Q: What does GFN1-xTB (tight binding) give for Ga5InAs6 (Pmm2)?
A: The atomic volume is 24.2 Å³ per atom.

Q: What does GGA-PBEsol give for Au2AgPt (P2/m)?
A: The heat of formation is 0.00 eV per atom.

Task: estimate the HSE result for GaCu2ScO4 (P-3m1) (-1.6% uniaxial strain parallel to [0001]).
Answer: calculated min. direct gap 3.688 eV

Task: estimate the PET-OMAD-S (machine-learned potential) result for Al8Cu4Y (I4/mmm) (uniaxial ε_[110] = +3%, ε⊥ = 0).
Answer: E(ε) − E(0) 6.616 meV per atom and uniaxial tensile stress (negative in compression) 4.508 GPa

Q: What does GGA-PBE give for ScPdSb (F-43m) (on the lattice of ScNiSb)?
A: The average electron effective mass is 0.79 m₀.

Q: What does GGA-PBEsol give for PtFe3 (P4/mmm)?
A: The net spin moment is 2.15 μB/atom.
When PtFe3 (Cu3Au type, Pm-3m) is measured, the saturation moment per atom is 2.24 μB (0 K, ordered state).

Q: What does DFT-LDA give for AlSrLi3Te4 (P-43m) (-1% biaxial strain parallel to (001))?
A: The atomic volume is 29.7 Å³ per atom.

Task: estimate the TPSS result for Al2YLuO6 (P-3m1) (remark: doubtful: it includes the strain energy of another functional's geometry).
Answer: heat of formation -3.38 eV per atom

Q: What does optB88-vdW give for SnTi2Pb3O9 (P4/mmm)?
A: The heat of formation is -2.27 eV per atom.

Q: What does PW91 give for tetragonal TiBaO3 (P4mm)?
A: The calculated min. direct gap is 2.347 eV.
As measured, it has a smallest direct gap of 3.05 eV (298 K, optical absorption).

Task: estimate the RPBE result for ordered FeSe0.5Te0.5 (C222).
Answer: density of states within about 0.4 eV of the Fermi energy 1.246 states/eV per atom and highest spin magnetic moment among all atomic sites 2.585 μB

Q: What does LAK give for NiCu9 (P-6m2) (remark: doubtful: it includes the strain energy of another functional's geometry)?
A: The heat of formation is 0.04 eV per atom.

Task: estimate the PBE+U result for Ir2FeSr7O12 (R32).
Answer: atomic volume 14.6 Å³ per atom

Q: What does PBE+D3 give for HgZnSeTe (Pmm2) (-0.5% biaxial strain parallel to (100))?
A: The atomic volume is 28.4 Å³ per atom.

Task: estimate the r2SCAN0 result for ordered Sc0.5Al0.5N (P4/mmm) (+2% biaxial (001) strain at constant perpendicular cell length).
Answer: calculated min. direct gap 2.974 eV

Task: estimate the MACE-MPA-0+D3(BJ) (machine-learned potential) result for B6N5P (P-6m2).
Answer: elastic tensor component C44 3.30 GPa and Poisson's ratio (Voigt–Reuss–Hill average) 0.326

Task: estimate the r2SCAN+D3(BJ) result for ordered WSe0.5Te1.5 (Pm).
Answer: atomic volume 24.9 Å³ per atom

Task: estimate the GGA-PBE result for LaAsTe3 (P21/m) (+3% uniaxial strain parallel to [100]).
Answer: E(ε) − E(0) 6.919 meV per atom and uniaxial tensile stress (negative in compression) 2.280 GPa

Q: What does r²SCAN give for Al2IrNb (I-4m2)?
A: The density of states within about 0.2 eV of the Fermi energy is 0.574 states/eV per atom and the ⟨vF⟩ is 3.632 10⁵ m/s.

Q: What does DFT-LDA give for Ca2CuO2Cl2 (I4/mmm) (+2% biaxial strain in the (001) plane)?
A: The density of states within about 0.2 eV of the Fermi energy is 0.136 states/eV per atom and the E(ε) − E(0) is 8.018 meV per atom.

Q: What does GGA-PBE give for ordered CdS0.75Se0.25 (R3m) (+1% biaxial strain parallel to (0001))?
A: The harmonic mean of the directional hole effective masses is 0.307 m₀, the E(ε) − E(0) is 1.186 meV per atom and the mean in-plane stress σ∥ (positive = tensile) is 0.880 GPa.

Task: estimate the r²SCAN result for CsMnI3 (P63/mmc) (+1% biaxial strain in the (0001) plane).
Answer: unit-cell edge length a 8.368 Å, c-axis lattice parameter 6.926 Å, mass density 4.495 g/cm^3, nearest-neighbor distance averaged over all atoms 3.167 Å, min. Mn–1NN distance 2.912 Å and longest Mn–neighbour distance in the first coordination sphere 2.912 Å
When unstrained CsMnI3 (P63/mmc) is measured, a = 8.18, c = 6.95 Å (single crystal, X-ray diffraction).

Task: estimate the PBE+D3(BJ) result for SbSBr (Pnma) (+2% biaxial strain parallel to (010)).
Answer: longest Sb–neighbour distance in the first coordination sphere 2.940 Å and out-of-plane strain normal to (010) -0.735 %

Q: What does PET-OMat-S (machine-learned potential) give for ZrRb4Se4 (P-43m) (+1% biaxial strain parallel to (110))?
A: The E(ε) − E(0) is 0.539 meV per atom and the mean in-plane stress σ∥ (positive = tensile) is 0.216 GPa.

Task: estimate the DFT-LDA result for Hf4S5SeTe2 (P3m1).
Answer: density of states within about 0.4 eV of the Fermi energy 0.405 states/eV per atom

Q: What does PW91 give for La4O3S3 (P2/m)?
A: The calculated min. direct gap is 1.312 eV.

Q: What does rev-vdW-DF2 give for FeS (P63/mmc)?
A: The atomic volume is 12.1 Å³ per atom.
Measurements on FeS (P-62c) find a volume of 15.10 Å³/atom (diffraction).

Q: What does HSE06@PBE give for cubic PbCsF3?
A: The calculated band-gap energy is 3.66 eV.

Q: What does GGA-PBE give for FeNi2 (Cmmm)?
A: The unit-cell edge length a is 3.538 Å, the b is 10.69 Å, the c-axis lattice parameter is 3.552 Å, the mass density is 8.568 g/cm^3, the nearest-neighbor distance averaged over all atoms is 2.501 Å and the shortest Ni–X distance (X any atom) is 2.497 Å.
Experimentally, FeNi2 (awaruite, Pm-3m) has a density of 8.1 g/cm³ (natural mineral, specific gravity, minor Co, S and SiO2).

Task: estimate the GGA-PBEsol result for NiPdGeSi (Pmn21).
Answer: unit-cell edge length a 3.422 Å, b 5.496 Å, c-axis lattice parameter 5.926 Å, mass density 7.923 g/cm^3, nearest-neighbor distance averaged over all atoms 2.365 Å and min. Ni–1NN distance 2.402 Å

Task: estimate the GGA-PBE result for KFeSe2 (C2/c) (+3% biaxial strain in the (001) plane) (remark: not the ground state).
Answer: unit-cell edge length a 7.557 Å, b 12.04 Å, c-axis lattice parameter 5.551 Å, mass density 3.608 g/cm^3, nearest-neighbor distance averaged over all atoms 2.614 Å and min. K–1NN distance 3.452 Å

Task: estimate the GGA-PBEsol result for Sn2Cu3In3 (Pmm2) (lattice parameters set to Ag3Cu3Sn2 values).
Answer: nearest-neighbor distance averaged over all atoms 2.670 Å and avg. NN distance at the In site (12 neighbors) 2.851 Å